Calculated properties

* beta-silicon nitride(0001) surface, film 4.4 angstroms in thickness: GGA-PBEsol surface energy 3.00 J/m2 [experiment: Si3N4 (phase not stated): mean surface energy 1.8 J/m² (powder, clean, not oxidised)]
* AlB2-type tantalum diboride (space group P6/mmm): PET-OMat-S (machine-learned potential) volume 9.2 Å³/atom [experiment: volume 8.81 Å³/atom (diffraction)]
* PdTa2S5Se (space group Cm), two-dimensional crystal, number of layers: 1: DFT-LDA cleavage energy 0.37 J/m2
* Al2NP (space group P3m1): HSE06 hybrid DFT calculated smallest direct gap 0.222 eV
* Ti2SiGe (space group C2/m), (100) surface, 6.5 Å film: WC density of states within about 0.2 eV of the Fermi level 0.666 states/eV per atom
* Mn2FeCo5 (space group I4/mmm): GGA-PBE (remark: doubtful: it includes the strain energy of another functional's geometry) formation energy 0.00 eV/atom
* FeCoNi (space group Imm2), (100) surface, 6.2 Å film: EAM (force field) surface energy 2.02 J/m2
* AgSn2 (space group Fm-3m), Ga substituting for Sn, 1 in 16: GGA-PBEsol substitution energy 0.16 eV
* aluminum arsenide (AlAs): HSE06 hybrid DFT calculated band gap 2.33 eV [experiment: band gap 2.15 eV (zincblende, 300 K, indirect, excitonic gap, photoluminescence)]
* Tl3InGa2C3 (space group P-62m): MACE-MPA-0 (machine-learned potential) (remark: doubtful: it relaxed to a cell whose proportions differ from the given one's by over 8%) volume 19.9 Å³/atom
* MnP-type nickel germanide(1 0 0) surface, film 10.6 angstroms in thickness: GGA-PBE (remark: doubtful: it includes the strain energy of another functional's geometry) surface energy 1.68 J/m2
* antifluorite Mg2Ge (space group Fm-3m), (111) surface, 7.3 Å film: GGA-PBEsol electron affinity 2.76 eV
* Au4Ag (space group C2/m), (001) surface, 6.1 Å film: EAM (force field) surface energy 1.30 J/m2
* Hf5Zr (space group P-6m2), Ta substituting for Hf (site 2 of 3), 1 in 20: r2SCAN meta-GGA (remark: doubtful: it includes the strain energy of another functional's geometry) substitution energy 0.65 eV
* Ti4Al2CN(11-20) surface (space group P-3m1), film 6.1 angstroms in thickness: r2SCAN meta-GGA work function 3.29 eV
* ordered Cd0.5Hg0.5Se(11-20) surface (space group P3m1), film 4.4 angstroms in thickness: PET-OMat-S (machine-learned potential) surface energy 0.14 J/m2
* CuPt-ordered In0.5Ga0.5Sb(11-20) surface, film 4.5 angstroms in thickness: GGA-PBEsol calculated band gap 1.00 eV [experiment: bulk In0.5Ga0.5Sb (alloy, F-43m): band gap 0.43 eV]
* MnZn(1 1 0) surface (space group Pm-3m), film 4.2 angstroms in thickness: GGA-PBEsol (remark: doubtful) spin polarisation near the Fermi level -64.69 %
* rock salt yttrium antimonide(0 0 1) surface, film 15.3 angstroms in thickness: GGA-PBEsol work function 4.14 eV
* Bi4Sb2Te9, neutral antisite Bi on the Te sublattice (next to 3 Bi) in a sheet, 30 atoms per supercell, pure elements as reference: DFT-LDA (remark: doubtful: it includes the strain energy of another functional's geometry) formation energy 1.04 eV
* tetragonal molybdenum dioxide, neutral H at an interstitial site, 24 atoms per supercell: revPBE (remark: doubtful) density of states within about 0.4 eV of the Fermi level 0.378 states/eV per atom, spin polarisation near the Fermi level 44.60 %, net spin moment of the cell 16.46 μB, largest spin moment on one atom 1.905 μB
* ZnSiS3 (space group Cc), (010) surface, 22.2 Å film: HSE06@PBE ionization potential 6.68 eV
* ordered Mg0.5Zn0.5O(11-20) surface (space group P3m1), film 9.8 angstroms in thickness: DFT-LDA electron affinity 4.06 eV
* Bi3SbTe6, two-dimensional crystal: PBE+D4 ionization potential 5.26 eV